Calculated properties

When orthorhombic BaMgHfZrO$_6$ (space group Pmmm) is calculated with PBE0, the calculated band gap is 4.08 eV. We ran DFT-PBE on a freestanding sheet of HfO$_2$ and found that its calculated band gap is 4.93 eV. We ran DFT-PBE on trigonal Hf$_2$SnO$_6$ (space group P$\bar{3}$m1) and found that its calculated band gap is 2.68 eV. When zinc-blende CdTe (space group F$\bar{4}$3m) ((001) plane strained biaxially by -1.5%) is calculated with DFT-PBEsol (remark: doubtful: the run may have ended in a false, metastable or unconverged electronic or spin state), the calculated band gap is 0.60 eV. In experiments on unstrained CdTe (F-43m), the band gap is 1.44 eV. We ran DFT-r2SCAN on NaPb3 (space group P4/mmm) (-0.75% biaxial strain in the (110) plane) and found that its calculated band gap is 0.00 eV. In the lab, unstrained NaPb3 (cubic, Pm-3m) shows a band gap of 0 eV (a metal, no gap). When 2H-WSSe (space group P6$_3$mc) ((0001) plane strained biaxially by +2%, remaining dimensions unchanged) is calculated with DFT-r2SCAN, the calculated band gap is 0.93 eV. In the lab, WSSe (P3m1) shows an optical gap of 1.9 eV (film, 1 layer, 0 K, photoluminescence). We ran HSE06@PBE on cubic Ba$_2$CaMoO$_6$ (space group Fm$\bar{3}$m) and found that its calculated band gap is 3.94 eV. We ran PBE+D3(BJ) on WMo3S8 (space group Imm2) (+3% biaxial strain in the (010) plane, other dimensions held) and found that its calculated band gap is 0.51 eV. We ran GW (G0W0@PBEsol) on hexagonal InTeCl (space group P6$_3$mc) and found that its calculated band gap is 1.23 eV. We ran GFN1-xTB (tight binding) on α-Si$_3$N$_4$ ((0001) plane strained biaxially by -2%) and found that its calculated band gap is 5.11 eV. As measured, unstrained Si3N4 (P31c) has an optical gap of 5.6 eV (powder, diffuse reflectance edge). We ran PBE+D3(BJ) on chalcopyrite CdSnSb$_2$ ((001) plane strained biaxially by +1.5%) and found that its calculated band gap is 0.00 eV. When a freestanding sheet of RuFeCl$_6$ is calculated with DFT-PBEsol, the calculated band gap is 0.00 eV. We ran DFT-HSE06 on La$_2$Ti$_2$O$_7$ pyrochlore (uniaxial strain ∥ [110]: +1.5%, transverse dimensions constant) and found that its calculated band gap is 4.24 eV. Measurements on unstrained La2Ti2O7 (monoclinic perovskite, P21) find a band gap of 3.8 eV. We ran GW (G0W0@PBEsol) on rock-salt PbSe (space group Fm-3m) (+1% uniaxial strain along [110]) and found that its calculated band gap is 0.64 eV. Measurements on unstrained PbSe (Fm-3m) find a band gap of 0.27 eV (powder, diffuse reflectance). When cubic In$_3$AlP$_4$ (space group P$\bar{4}$3m) ((001) plane strained biaxially by +1.2%) is calculated with DFT-r2SCAN, the calculated band gap is 1.54 eV. Experimentally, In3AlP4 (alloy, P63mc) has a band gap of 2.05 eV (nanostructure, 300 K, cathodoluminescence). When trigonal Mg$_2$SSe (space group P3m1) is calculated with revPBE+D3(BJ), the calculated band gap is 2.93 eV.